First-principles data

When potassium lithium arsenide (KLi$_2$As) (space group R$\bar{3}$m, No. 166) is calculated with hybrid DFT (HSE06), the calculated energy gap is 1.10 eV.

When gamma-silicon nitride (space group Fd$\bar{3}$m, No. 227) (+1.8% shear deformation between [001] and [110]) is calculated with HISS, the calculated energy gap is 5.36 eV. As measured, unstrained Si3N4 (Fd-3m) has a band gap of 4.85 eV (powder, soft X-ray emission and absorption).